Simulation summary

LaRh3Ga2 [P6/mmm], +1% isotropic strain within the (0001) plane by DFT (PBEsol) → a-axis length 5.628 angstrom, cell parameter along the c axis 3.785 angstrom, theoretical density 9.388 g cm⁻³, mean nearest-neighbor separation 2.620 angstrom, shortest bond length from Ga to its first coordination sphere 2.494 angstrom, maximum first-shell bond length around gallium 2.494 angstrom
ordered AlP0.75Sb0.25 [Cm], [010]–[001] shear strain: +2.4% by WC (remark: doubtful) → me* 0.32 m_0
trigonal K2GeF6, ε_[0001] = -0.75%, uniaxial by DFT (r2SCAN) → calculated bandgap energy 6.98 eV
YTaP2Cl2 [P-6m2], at the lattice parameters of ScTaP2Cl2 by r²SCAN+D3(BJ) → average DOS within approximately ±0.2 eV of the Fermi level 0.627 states/eV per atom
Cu2CdSnO4 [C2/m], -1.5% biaxial strain in the (001) plane by PBE+U+D3(BJ) → volume per atom 14.2 Å3/atom
InAlSn4N2 [P-6m2] by DFT (PBEsol) → a-axis length 3.252 angstrom, cell parameter along the c axis 16.88 angstrom, theoretical density 6.923 g cm⁻³, mean nearest-neighbor separation 2.584 angstrom
Al3P2As [P3m1], -3.6% (0001) biaxial strain, out-of-plane dimension fixed by HSE06@PBE → calculated bandgap energy 1.66 eV
HfZr2N3 [P-6m2], -0.5% isotropic strain within the (0001) plane by PET-OMAD-S (machine-learned potential) → strain energy 0.948 meV atom⁻¹, average in-plane normal stress (+ tensile, − compressive) -2.649 GPa
AlB2-type TiB2 [P6/mmm] by PW91 → volume per atom 8.6 Å3/atom; vs lab value: volume 8.59 Å³/atom (diffraction)
YFe3 [R-3m], +2% isotropic strain within the (0001) plane by DFT (PBEsol) → a-axis length 5.081 angstrom, cell parameter along the c axis 23.50 angstrom, theoretical density 7.295 g cm⁻³, mean nearest-neighbor separation 2.534 angstrom, shortest bond length from Y to its first coordination sphere 2.918 angstrom, maximum first-shell bond length around yttrium 3.337 angstrom; vs lab value: unstrained YFe3 (PuNi3 type, R-3m): a = 5.133, c = 24.6 Å
MoVS3Se [P3m1], -3.6% isotropic strain within the (0001) plane by PBE+D3(BJ) → volume per atom 16.4 Å3/atom
AgCrZrS4 [P2/m] by PET-OMat-S (machine-learned potential) → volume per atom 20.7 Å3/atom
ordered Hf0.25Zr0.75Se2 [I-42m] by DFT (r2SCAN) → orientationally averaged effective hole mass (harmonic average) 0.393 m_0
TlSbPBr [R3m], -0.8% biaxial strain in the (0001) plane by DFT (PBEsol) → volume per atom 27.3 Å3/atom
Pb4S3Se [Cmmm] by DFT (PBE) → maximum first-shell bond length around selenium 3.070 angstrom
TiGeSi2O8 [Immm] by DFT (PBEsol) → ΔEf -2.57 eV/atom
VPtNi [Imm2], ε_[100] = +1%, uniaxial by DFT (PBEsol) → volume per atom 12.7 Å3/atom
Ag6AlAs [Pmm2] by MACE-MPA-0 (machine-learned potential) → ΔEf 0.02 eV/atom
TiO2 [P42/nmc], at 2 GPa by TPSS → calculated bandgap energy 2.43 eV; vs lab value: TiO2 (anatase, I41/amd) at ambient pressure: band gap 3.26 eV
KBiSn2O6 [Amm2] by SevenNet-l3i5 (machine-learned potential) → incompressibility 114 GPa
CuCo7 [P4/mmm], -1.5% isotropic strain within the (001) plane by DFT (PBE) → a-axis length 2.454 angstrom, cell parameter along the c axis 14.45 angstrom, theoretical density 9.082 g cm⁻³, mean nearest-neighbor separation 2.454 angstrom, shortest bond length from Co to its first coordination sphere 2.454 angstrom, maximum first-shell bond length around cobalt 2.574 angstrom
Pb2ZrSnO6 [Cm] by DFT (PBEsol) → me* 0.34 m_0
In2GaAlSb4 [P3m1], -2.4% isotropic strain within the (0001) plane by PET-MAD-S 1.6 (machine-learned potential) → strain energy 11.88 meV atom⁻¹, average in-plane normal stress (+ tensile, − compressive) -2.526 GPa
WO2Cl2 [Pmc21], ε_[100] = -3%, uniaxial by PBE0@PBE → calculated bandgap energy 3.97 eV; vs lab value: unstrained WO2Cl2 (Cc): band gap 2.8 eV (UV-vis diffuse reflectance)
CdCuF3 [P2/m] by HSE06+D3(BJ) → calculated Eg (direct) 3.086 eV
Cs2AgBiBr6 [Fm-3m], -2.4% biaxial strain in the (001) plane by DFT (PBEsol) → strain energy 7.499 meV atom⁻¹, average in-plane normal stress (+ tensile, − compressive) -1.520 GPa
Pb3ZrSn2O9 [P4/mmm] by DFT (r2SCAN) → ΔEf -1.96 eV/atom
Si2GeO6 [C222], +2% isotropic strain within the (010) plane by DFT-LDA → me* 0.55 m_0
ZrPtS4 [P2/m], uniaxial strain ∥ [010]: +2%, transverse dimensions constant by PBE+D3(BJ) (remark: doubtful: the result may have an error that comes from the set-up or the analysis) → me* 0.43 m_0
K3Cl2Br [P-3m1] by SCAN → calculated bandgap energy 5.22 eV
WS3 [P4/nmm] by DFT-LDA → ΔEf -0.21 eV/atom
AuCu2 [I4/mmm], ε_[110] = -0.5%, uniaxial by EAM (force field) → volume per atom 13.4 Å3/atom